Computed values

r2SCAN predicts that YCoC (space group Cmcm) has a maximum atomic magnetic moment μ_max of 1.14 μB, a μ_0M_s of 0.00 T, an absolute value of the spin polarization at EF of 0.00 % and an energy by which FM order is favored over the best competing order of -20 meV per magnetic atom.
r2SCAN gives tetragonal Ti₄O₅ (space group I4/m) a theoretical density of 5.00 g cm⁻³, an energy relative to competing phases of 56 meV per atom, a cohesive energy per atom of 6.61 eV atom⁻¹ and an electronic density of states at the Fermi level N(EF) of 0.39 per eV per atom.
HSE06 gives rhombohedral Ni₄SrO₈ (space group R3̄m) a maximum atomic magnetic moment μ_max of 1.70 μB, a μ_0M_s of 0.00 T and an energy by which FM order is favored over the best competing order of -3 meV per magnetic atom.
r2SCAN predicts that triclinic NbLi₄O₅ (space group P1) has a bulk modulus B0 of 86 GPa.
r2SCAN+rVV10 gives trigonal Pd₅As₃ (space group P3₁21) a ΔHf of -0.32 eV atom⁻¹.
r2SCAN+U gives Cu2O(SO4) (space group P43212) a maximum atomic magnetic moment μ_max of 0.70 μB, a μ_0M_s of 0.00 T and an energy by which FM order is favored over the best competing order of -11 meV per magnetic atom. As measured, Cu2O(SO4) (monoclinic dolerophanite, C2/m) has an ordered moment of 0.86 μB (for Cu, 1.5 K, neutron powder diffraction). As measured, CuS0.5O2.5 (alloy, C2/m) has a saturation moment per atom of 0.0575 μB (along b, 1.5 K, neutron diffraction).
r2SCAN predicts that Fe7CoB16 (space group Pm) has an atomic volume of 7.1 Å³/atom.
r2SCAN predicts that the (10-11) surface of U2ZnGa3 (space group P63/mmc) has a γ_surf of 1.43 J/m^2.